First-principles data

- Sn5Se7 [#12]: r2SCAN volume per atom 27.6 Å³ per atom
- BaSi [Cmcm]: r²SCAN+rVV10 volume per atom 31.1 Å³ per atom [measured: volume = 30.97 Å³/atom (diffraction)]
- orthorhombic perovskite NaSbO3: r²SCAN+rVV10 volume per atom 11.2 Å³ per atom [measured: volume = 11.21 Å³/atom (diffraction)]
- BaMg2F6 [#123]: r2SCAN volume per atom 14.4 Å³ per atom
- 1144-type CsSrFe4As4: r2SCAN volume per atom 22.1 Å³ per atom
- Ni2SbTe2 [#194]: r²SCAN+rVV10 volume per atom 20.8 Å³ per atom [measured: volume = 20.63 Å³/atom (diffraction)]
- Nb5Co [#65]: r2SCAN volume per atom 16.6 Å³ per atom
- Sr7Mo4O19 [#12]: r2SCAN volume per atom 13.2 Å³ per atom
- Fe2P5O16 [#13]: r2SCAN volume per atom 13.5 Å³ per atom
- LuB4 [P4/mbm]: r²SCAN+rVV10 volume per atom 9.7 Å³ per atom
- CaCuGe3 [#10]: r2SCAN volume per atom 19.2 Å³ per atom
- Ga24Ge5O46(CO2) [#10]: r²SCANh volume per atom 10.8 Å³ per atom
- Al31Sn [#221]: r2SCAN volume per atom 16.4 Å³ per atom
- Sn2Te2Se [#166]: r²SCAN+rVV10 volume per atom 29.8 Å³ per atom
- Y2CuSe [#63]: r2SCAN volume per atom 23.0 Å³ per atom
- CrZn15Ge16P32 [#82]: HSE06 volume per atom 20.2 Å³ per atom